DFT-r2SCAN predicts that Au8Sn3 (R-3c) has a formation energy of 0.02 eV per atom.
DFT-r2SCAN predicts that the Sr2Mg12Pt7(11-21) surface (P-6, No. 174) has a surface energy of 1.05 J/m².
DFT-r2SCAN gives Cd2Zn2TeSe3 (C2, No. 5) a magnetic moment of 0.00 μB per atom.
DFT-HSE06 predicts that SrSmGa3O7 (Cmm2, No. 35) (remark: 4f levels left out) has a computed least direct gap of 5.00 eV and a computed band gap with spin-orbit coupling of 4.99 eV.
RPBE gives the Pt2Cu(102) surface (Pnma, No. 62) an adsorption energy of H by RPBE of -0.48 eV.
r²SCAN+rVV10 predicts that KSnSb (P63mc, No. 186) has a flatness of the equilibrium shape of 1.085 and a mean surface energy of the equilibrium shape of 0.51 J/m².
DFT-r2SCAN gives Ca2PtIrO6 (C2/m) a density of 8.23 g/cm³, an energy above competing phases of 5 meV/atom and a cohesive energy of 5.23 eV/atom.
DFT-r2SCAN predicts that ScFe6Sn6 (P6/mmm, No. 191) has a formation energy of -0.06 eV per atom.
DFT-r2SCAN predicts that CoSn3 (Cmce) has a formation energy of 0.09 eV per atom.
DFT-r2SCAN predicts that the Sc2W3Si4(101) surface (Pnma, No. 62) has a work function of 3.76 eV.
DFT-r2SCAN predicts that the CoTi2S4(31-1) surface (C2/m, No. 12) has a surface energy of 0.64 J/m².
DFT-r2SCAN gives chalcopyrite silver indium telluride a volume of 34.1 Å³ per atom. Experimentally, it has a volume of 33.02 Å³/atom (diffraction).
DFT-r2SCAN predicts that TaPt12Al3 (P4/mmm, No. 123) has a formation energy of -0.76 eV per atom.
DFT-r2SCAN predicts that the CaSmGa(210) surface (Pnma, No. 62) (remark: on (210), N next to Ca and Sm, H to Sm) has a barrier to splitting adsorbed NH3 in r2SCAN of 0.53 eV and a transition-state energy for splitting NH3 in r2SCAN of -0.345 eV.
RPA, on RPBE's structures predicts that the corundum-type titanium(III) oxide(01-12) surface (R-3c, No. 167) (sites: 1) has an adsorption energy of CO in the RPA of -0.56 eV.
RPBE predicts that the (0001) surface of Mn3MoSe6 (R-3) has an adsorption energy of H by RPBE of 0.48 eV.